First-principles data

When Cs3Al3OSe4S [P-1] is calculated with r2SCAN, the average volume per atom is 33.0 Å3/atom.

When Bi2In4S9 [P21/m, No. 11] is calculated with r2SCAN+rVV10, the average volume per atom is 23.5 Å3/atom. Measurements on it find a volume of 23.40 Å³/atom (diffraction).

When BiNbO2(SeO3)2 [Aem2, No. 39] is calculated with r2SCAN+rVV10, the average volume per atom is 13.8 Å3/atom.

We ran r2SCAN+rVV10 on K(BF4)Xe2 [I-4, No. 82] (no spin) and found that its average volume per atom is 32.8 Å3/atom.

We ran r2SCAN+rVV10 on Be2PN3 [Cmc21, No. 36] and found that its average volume per atom is 7.8 Å3/atom.

We ran vdW-DF-cx on MgAs2Te2Se2 [Pnma, No. 62] and found that its average volume per atom is 26.8 Å3/atom.

We ran r2SCAN on TlBiO2 [Pbcm, No. 57] and found that its average volume per atom is 21.6 Å3/atom.

We ran r2SCAN+rVV10 on Ti2AlB6 [P6/mmm] and found that its average volume per atom is 8.4 Å3/atom.

We ran r2SCAN+rVV10 on Dy3BeZrS7 [P63] and found that its average volume per atom is 20.6 Å3/atom.

When MgCdSn2O6 [R3, No. 146] is calculated with HSE06, the average volume per atom is 12.1 Å3/atom.

When Ca2PdO4 [Pbam, No. 55] is calculated with r2SCAN, the average volume per atom is 12.4 Å3/atom.

We ran PBEsol on Pt6InSn [P4/mmm] and found that its average volume per atom is 16.0 Å3/atom.